Calculated properties

formula & space group & case & lab value & theory & result \\
\hline
ZrSSe & P3m1 & +2.4% uniaxial strain along [11-20] & - & PBE+D3(BJ) & mean transverse strain -0.456 % \\
YLuTa2O8 & P2 & external pressure of 1.5 GPa & - & PBEsol & volume 11.7 Å³ per atom \\
fluorite-type CoSi2 & Fm-3m & under biaxial strain of -1% in the (001) plane & unstrained CoSi2 (Fm-3m): volume 12.87 Å³/atom (diffraction) & GFN1-xTB (tight binding) & volume 13.6 Å³ per atom \\
PdTe2 & P-3m1 & fixed NiTe2 cell & - & rev-vdW-DF2 & mean distance to the nearest neighbour 2.676 Å; mean distance from the Pd site to its 6 nearest neighbours 2.676 Å \\